Calculated properties

| Formula | Space group | Case | Theory | Remark | Result | expt. |
|---|---|---|---|---|---|---|
| B1-phase GaN with Yb occupying 25% of cation sites | - | cell and ions relaxed to zero stress, single Ga₃₆Yb₁₂N₄₈ SQS cell | r2SCAN meta-GGA | not checked against measurements | lattice constant a 4.427 Å | - |
| zinc blende GaN with Y on 33.3% of the cation sites | - | stress-free, one quasi-random Ga32Y16N48 cell | r2SCAN meta-GGA | not checked against measurements | lattice constant a 4.748 Å | - |
| wurtzite Al₀.₇₅Sc₀.₂₅N with substitutional Be (8.33% of cations) and substitutional O (8.33% of anions) | - | cell and ions relaxed to zero stress, single Al₃₂Sc₁₂Be₄N₄₄O₄ SQS cell | DFT-LDA | not checked against measurements | lattice constant a 3.198 Å; lattice constant c 4.890 Å | - |
| HfCu₂P₂ | P3̄m1 | - | r2SCAN meta-GGA | - | lattice constant a 3.781 Å; lattice constant c 6.133 Å | a = 3.799, c = 6.16 Å (powder) |
| Sc-substituted wurtzite AlN (25% cation-site substitution) | - | (0001) film, +2% biaxial strain, one Al₃₆Sc₁₂N₄₈ SQS | DFT-LDA | not checked against measurements | lattice constant a 3.267 Å; lattice constant c 4.812 Å | - |
| polar Pca2₁ phase of ZrO₂ with 6.25 cat.% Gd and compensating vacancies on 1.56% of O sites | - | (001) film, -1% biaxial strain, one Zr₃₀Gd₂O₆₃ SQS | r2SCAN meta-GGA | not checked against measurements | lattice constant a 5.239 Å; lattice constant b 5.048 Å; lattice constant c 5.172 Å | - |
| rutile TiO2 with 1 Hf for Ti in 8 formula units | - | (001) film at 0% biaxial strain, space group C2/m, the ideal rutile cell's axes a ≤ b | DFT-LDA | not checked against measurements | lattice constant a 4.587 Å; lattice constant b 4.587 Å; lattice constant c 2.955 Å; volume per formula unit 31.09 Å³; largest deviation of a cell angle from 90° 0.4 degrees | - |
| Nb₃Be₂ | P4/mbm | - | r2SCAN meta-GGA | - | lattice constant a 6.5087 Å; lattice constant c 3.3628 Å | a = 6.49, c = 3.35 Å (D5a) |
| polar orthorhombic (Pca21) HfO2 with La on 6.25% of the cation sites and compensating vacancies on 1.56% of the O sites | - | (001) film at -3% biaxial strain, one quasi-random Hf30La2O63 cell | GGA-PBEsol | not checked against measurements | lattice constant a 5.101 Å; lattice constant b 4.892 Å; lattice constant c 5.202 Å | - |
| rock salt GaN with Ge on 6.25% of the cation sites and compensating vacancies on 2.08% of the cation sites | - | stress-free, one quasi-random Ga44Ge3N48 cell | r2SCAN meta-GGA | not checked against measurements | lattice constant a 4.216 Å | - |
| Mo2N | I41/amd | - | r2SCAN meta-GGA | - | lattice constant a 4.254 Å; lattice constant c 7.929 Å | a = 4.21, c = 8.06 Å (tetragonal) |
| La-substituted wurtzite AlN (16.7% of all cation sites) with neighboring c-plane cation layers filled one by one | - | Al₄₀La₈N₄₈ supercell, zero stress | r²SCAN+rVV10 | not checked against measurements | lattice constant a 3.222 Å; lattice constant c 5.289 Å | - |
| Y-substituted wurtzite AlN (8.33% of all cation sites) with neighboring c-plane cation layers filled one by one | - | Al₄₄Y₄N₄₈ supercell, zero stress | HSE06 hybrid DFT | not checked against measurements | lattice constant a 3.160 Å; lattice constant c 5.046 Å | - |
| Pca2_1 Hf₀.₅Zr₀.₅O₂:Ge with 3.12% Ge on the cation sublattice and 3.12% uncompensated O vacancies on the O sublattice | - | cell and ions relaxed to zero stress, single Zr₁₆Hf₁₅GeO₆₂ SQS cell | DFT-LDA | not checked against measurements | lattice constant a 5.204 Å; lattice constant b 4.990 Å; lattice constant c 5.023 Å | - |
| YPt₂Si₂ | P4/nmm | - | r2SCAN meta-GGA | - | lattice constant a 4.174 Å; lattice constant c 9.845 Å | - |
| 180° domain wall on the (101̄0) plane in wurtzite Ga₀.₆₈₅Sc₀.₃₁₅N | - | IDB* zigzag wall, one random alloy configuration, 216-site supercell | r²SCAN+rVV10 | - | lattice constant a (of a single domain) 3.293 Å; lattice constant c (of a single domain) 5.188 Å | - |
| zinc- and vanadium-codoped wurtzite AlN, with 8.33% and 4.17% of cation sites occupied, respectively | - | cell and ions relaxed to zero stress, single Al₄₂Zn₄V₂N₄₈ SQS cell | r²SCAN+rVV10 | not checked against measurements | lattice constant a 3.119 Å; lattice constant c 4.998 Å | - |
| calcium- and titanium-codoped wurtzite Al₀.₇₅Sc₀.₂₅N, with 8.33% and 8.33% of cation sites occupied, respectively | - | cell and ions relaxed to zero stress, single Al₂₈Sc₁₂Ti₄Ca₄N₄₈ SQS cell | HSE06 hybrid DFT | not checked against measurements | lattice constant a 3.304 Å; lattice constant c 5.015 Å | - |
| hcp Ca | P63/mmc | - | RPBE | - | lattice constant a 3.973 Å; lattice constant c 6.534 Å | a = 3.99 Å (hcp, Mg type) |
| RP Sr₄Ti₃O₁₀ | - | (001) film at -0.5% biaxial strain, space group Cmce, the ideal Ruddlesden-Popper cell's axes a ≤ b | DFT-LDA | not checked against measurements | lattice constant a 3.830 Å; lattice constant b 3.830 Å; lattice constant c 27.871 Å; volume per formula unit 204.40 Å³; mean bond angle at the anions that join octahedra 174.9 degrees | - |
| ZrO₂:(Ga,Nb) in the polar Pca2₁ phase, on 6.25% and 6.25% of cation sites respectively | - | cell and ions relaxed to zero stress, single Zr₂₈Ga₂Nb₂O₆₄ SQS cell | GGA-PBEsol | not checked against measurements | lattice constant a 5.260 Å; lattice constant b 5.023 Å; lattice constant c 5.053 Å | - |
| cation-deficient wurtzite Al₀.₆₇Sc₀.₃₃N with 6.25% of cation sites vacant to compensate Hf on 18.8% of cation sites | - | cell and ions relaxed to zero stress, single Al₂₀Sc₁₆Hf₉N₄₈ SQS cell | r²SCAN+rVV10 | not checked against measurements | lattice constant a 3.482 Å; lattice constant c 4.572 Å | - |
| rutile-structured TiO₂ with 1 bismuth substituted for titanium and 1 interstitially incorporated hydrogen per 8 formula units | - | most stable ordering identified (P1), optimized at zero stress, undistorted rutile axes labeled so that a ≤ b | r²SCAN+rVV10 | not checked against measurements | lattice constant a 4.681 Å; lattice constant b 4.814 Å; lattice constant c 3.037 Å; volume per formula unit 34.13 Å³; largest deviation of a cell angle from 90° 4.0 degrees | - |
| B-substituted wurtzite Al₀.₇₅Sc₀.₂₅N (8.33% cation-site substitution) | - | (0001) film, 0% biaxial strain, one Al₃₂Sc₁₂B₄N₄₈ SQS | r²SCAN+rVV10 | not checked against measurements | lattice constant a 3.206 Å; lattice constant c 4.957 Å | - |